Simulation summary

At the r2SCAN+rVV10 level, NbCsB$_{2}$O$_{6}$ (space group Pmn2$_{1}$, No. 31) shows a mean atomic volume of 14 A^3/atom. When it is measured, the volume is 14.58 Å³/atom (diffraction).
At the r2SCAN level, calcium titanium oxide (CaTi$_{3}$O$_{5}$) (space group Cmcm, No. 63) (remark: the magnetic order is undecided) shows a max. atomic moment of 0.66 μ_B, a net magnetization of 0.00 T and a modulus of the electron spin polarization P(E$_{F}$) of 0.0 %.
According to r2SCAN, Al$_{2}$KPS$_{6}$ (space group I4cm, No. 108) has a ρ$_{calc}$ of 1.91 g cm⁻³, an energy above the convex hull of competing phases of -18 meV per atom and a cohesive energy of 3.95 eV atom⁻¹.
According to PBE, sulvanite-type TaCu$_{3}$Se$_{4}$ has a ρ$_{calc}$ of 6.07 g cm⁻³, an energy above the convex hull of competing phases of -99 meV per atom and a cohesive energy of 4.17 eV atom⁻¹.
At the r2SCAN+rVV10 level, CuFeO(PO4) (space group C2/c) shows a mean atomic volume of 11 A^3/atom. In experiments on CuFeO(PO4) (Pnma), the volume is 10.77 Å³/atom (diffraction).
According to r2SCAN, indium bromide (InBr) (space group Fm$\bar{3}$m, No. 225) has a theoretical minimum direct energy gap of 1.44 eV. Experiment gives InBr (Cmcm) a smallest direct gap of 2.33 eV (2 K, polarised reflection).
According to r2SCAN, manganese iridium phosphide (MnIrP) (space group Pnma, No. 62) has a max. atomic moment of 3.66 μ_B, a net magnetization of 1.01 T, a modulus of the electron spin polarization P(E$_{F}$) of 2 % and a ferromagnetic stabilization energy relative to the lowest competing magnetic order of 51 meV per magnetic atom.
At the HSE06 level, lanthanum scandium aluminum oxide (La$_{2}$ScAlO$_{6}$) (space group C2/m, No. 12) shows a ΔH$_{f}$ of -3.5 eV atom⁻¹.
According to r2SCAN+U, KNiP3O9 (space group R3) has a ΔH$_{f}$ of -2.4 eV atom⁻¹.
According to PBE+U, CsMnO(TeO3) (space group C2/m) has a ρ$_{calc}$ of 4.57 g cm⁻³.
According to r2SCAN, WBO$_{4}$ (space group I4$_{1}$/amd, No. 141) has a ρ$_{calc}$ of 8.09 g cm⁻³, an energy above the convex hull of competing phases of 104 meV per atom and a cohesive energy of 6.52 eV atom⁻¹.
According to PBE, praseodymium osmium silicide (PrOsSi$_{3}$) (space group I4mm, No. 107) has a ρ$_{calc}$ of 7.56 g cm⁻³, an energy above the convex hull of competing phases of -5 meV per atom and a DOS at E$_{F}$ of 0.36 per eV per atom.
At the HSE06 level, LaHBr$_{2}$ (space group P6$_{3}$/mmc, No. 194) shows a theoretical minimum direct energy gap of 4.86 eV.
According to r2SCAN, strontium magnesium niobium oxide (Sr$_{3}$MgNb$_{2}$O$_{9}$) (space group P$\bar{3}$c1, No. 165) has a ΔH$_{f}$ of -3.2 eV atom⁻¹.
According to r2SCAN, the Cs-Ag-Au compound Cs$_{2}$AgAu (space group Cmcm, No. 63) has a ρ$_{calc}$ of 6.38 g cm⁻³, an energy above the convex hull of competing phases of 29 meV per atom, a cohesive energy of 2.07 eV atom⁻¹ and a DOS at E$_{F}$ of 0.22 per eV per atom.
According to r2SCAN+rVV10, SnAs$_{2}$Te$_{4}$ (space group R$\bar{3}$m, No. 166) has a mean atomic volume of 29 A^3/atom.
According to r2SCAN+rVV10, lithium thallium bromide (LiTl$_{3}$Br$_{6}$) (space group P$\bar{3}$m1, No. 164) has a mean atomic volume of 31 A^3/atom.
According to r2SCAN, Rb$_{3}$N$_{2}$Br$_{9}$ (space group P4/mmm, No. 123) has a ΔH$_{f}$ of -0.9 eV atom⁻¹.
At the AFQMC on cohesion (against r2SCAN) level, dolomite CaMgC$_{2}$O$_{6}$ shows a change in cohesive energy on going from DFT to auxiliary-field QMC of -0.09 eV atom⁻¹.
At the r2SCAN+U level, MoF5 (space group C2/m) shows a max. atomic moment of 0.49 μ_B, a net magnetization of 0.00 T and a ferromagnetic stabilization energy relative to the lowest competing magnetic order of -16 meV per magnetic atom.
At the PBE level, Li2CoSnS4 (space group Pc) shows a max. atomic moment of 2.16 μ_B, a net magnetization of 0.00 T and a ferromagnetic stabilization energy relative to the lowest competing magnetic order of -3 meV per magnetic atom.
At the HSE06 level, δ-TaN (space group Fm$\bar{3}$m, No. 225) shows a net spin moment of 0.0 μB/atom.
According to HSE06, Sr2LuTaN4 (space group P2/m) has a mean atomic volume of 14 A^3/atom.
According to r2SCAN, ZnRhF7 (space group Imma) (remark: the magnetic order is undecided) has a net spin moment of 0.0 μB/atom.